Computed values

Within r2SCAN+U, Cs$_2$CoO$_3$ (Cmce) (remark: without LO-TO splitting) is found to have a top zone-centre optical mode of 717 cm⁻¹.

Within r2SCAN+U, RbFeF$_4$ (rubidium tetrafluoroferrate(III)) (Pbcm) (remark: without LO-TO splitting) is found to have a top zone-centre optical mode of 580 cm⁻¹.

In experiments on ZnS (F-43m), the highest zone-centre phonon is 276.9 cm⁻¹ (inelastic neutron scattering at room temperature). Within DFT-r2SCAN, ZnS (zinc sulfide) (P3m1) (remark: without LO-TO splitting) is found to have a top zone-centre optical mode of 343 cm⁻¹.

Ag$_3$PO$_4$ (silver phosphate) (R3c) was studied in DFT-r2SCAN (remark: without LO-TO splitting), where its top zone-centre optical mode equals 1001 cm⁻¹.